Computed values

compound, space group, system, observed, method, remark, volume [Å^3/atom]
CaCoF5, C2/m, -2% biaxial strain in the (001) plane, -, DFT (r2SCAN), -, 14.0
La₂Pd₄In₃Si, P4̄m2, -, -, SevenNet-0 (machine-learned potential), -, 22.2
C₂H₈FN₄O₄P, Cc, -2.4% uniaxial strain along [001], "unstrained C2H8FN4O4P (Cc): volume = 9.40 Å³/atom (120 K, diffraction)", rVV10, -, 9.2
GaBN₂, Aem2, -, -, rev-vdW-DF2, -, 10.9
CaCdOS, P6₃mc, +1.5% uniaxial strain along [0001], -, PET-MAD-S 1.6+D3(BJ) (machine-learned potential), -, 19.3
Zn₈AlGa, C2/m, -0.5% biaxial strain in the (001) plane, -, hybrid DFT (HSE06), doubtful: it relaxed to a cell whose proportions differ from the given one's by over 8%, 15.5
Ru₂TiNiAl₄, P4mm, -, -, DFT-PBEsol, -, 13.5
LaSc3As4Se4, Pm, -, -, DFT (r2SCAN), -, 21.4